LAK gives C1 Ge3 Pb4 (P4̄m2, tetragonal) a density of states N(E) averaged over approximately E_F ± 0.2 eV of 0.225 states/eV per atom.
DFT (PBEsol) predicts that Cs1 La1 Te2 (R3̄m, rhombohedral) has a direction-averaged hole mass m_h (harmonic mean) of 0.463 m_e, a Voigt–Reuss–Hill shear modulus of 14.40 GPa, a Hill Young's modulus E_H of 36.60 GPa, an elastic stiffness constant C11 of 45.87 GPa and an elastic stiffness constant C12 of 14.02 GPa.
HSE06 hybrid DFT predicts that Y2Se3 (C2/m) (+3% biaxial strain in the (001) plane, other dimensions held) has a theoretical energy gap of 2.17 eV.
DFT-LDA predicts that Ca1 K1 O2 Rb1 (I4mm, tetragonal) has a density of states N(E) averaged over approximately E_F ± 0.2 eV of 0.987 states/eV per atom.
PET-OMat-S (machine-learned potential) predicts that Mo6 Nb1 Ta1 Ti4 (Cm, monoclinic) has a bulk modulus K of 183 GPa.
r2SCAN meta-GGA gives Au1 Ba3 Sr1 Zn1 (Pmm2, orthorhombic) (remark: doubtful: the cell and its end members may not have kept one structure) an enthalpy of mixing ΔH_mix from the P4/mmm end members Sr₄ZnAu and Ba₄ZnAu of 0.062 meV/atom.
DFT (PBEsol) predicts that Ge6 Si1 Sn3 (R3m, rhombohedral) has a ΔH_f of 0.06 eV atom⁻¹.
HSE06+D3(BJ) gives P1 Si1 (P3̄m1, trigonal) (-1% biaxial strain in the (0001) plane) a theoretical energy gap of 1.08 eV. Experimentally, unstrained P1 Si1 (Cmc21) has a band gap of 1.71 eV.